PBE predicts that HoNiGa4 (Cmcm) has a volume of 17.1 Å³ per atom. Experimentally, it has a volume of 16.76 Å³/atom (diffraction).
PBE predicts that PbTiO3 (P4/mbm) has a volume of 12.5 Å³ per atom. As measured, PbTiO3 (P4mm) has a volume of 12.62 Å³/atom (298 K, diffraction).
PBEsol predicts that HfSnO4 (P-421m) has a volume of 12.3 Å³ per atom.
PBE predicts that Cs4BiNbBr12 (R-3m) has a formation energy of -1.41 eV per atom.
PBE gives HfZrO4 (P21/m) (+3.38% shear strain between [001] and [010]) (remark: doubtful) a hole mass (harmonic mean over directions) of 1.587 m_e.
revPBE gives cassiterite (SnO2) (-0.75% [001] uniaxial strain) (remark: without LO-TO splitting) a highest zone-center phonon of 678 cm⁻¹. As measured, unstrained SnO2 (rutile, P42/mnm) has a highest zone-centre phonon of 782 cm⁻¹ (single crystal, B2g, Raman active).
PBE+U predicts that Na5MnSbO6 (P-31c) has a largest spin moment on one atom of 4.620 μB.
r²SCAN predicts that ordered Ge0.25Si0.75 (C2/m) (at 2 GPa) has a lattice constant a of 12.79 Å, a lattice constant b of 3.859 Å, a lattice constant c of 6.674 Å, a density of 3.213 g/cm³ and a mean distance to the nearest neighbour of 2.345 Å.
PBE gives CdZn2O3 (P63mc) a calculated smallest direct gap of 0.180 eV.
PBE predicts that ordered Hf0.5Zr0.5GeSe4 (C222) (at 4 GPa) has a volume of 24.3 Å³ per atom.
PBEsol+U gives CdCoF4 (Cmmm) a volume of 13.3 Å³ per atom.
GLLB-SC gives ordered Mg0.75Cd0.25S (P-43m) (-3% (111) biaxial strain) an electron effective mass of 0.28 electron masses.